DFT results

compound; symmetry; system; method; mean atomic volume [Å³ per atom]; measured
C3H5N3O8; Cmc2_1; pressure: 8 GPa; r²SCAN+D4; 8.0; C3H5N3O8 (Cmc21) at ambient pressure: volume = 10.48 Å³/atom (293 K, diffraction)
VPt4Si5; P3m1; -; r2SCAN; 16.1; -
Ti2ZrRuN4; P-6m2; pressure: 3 GPa; HSE12; 10.2; -
AgZnCdTlS4; C2; -; PET-OMat-S+D3(BJ) (machine-learned potential); 23.7; -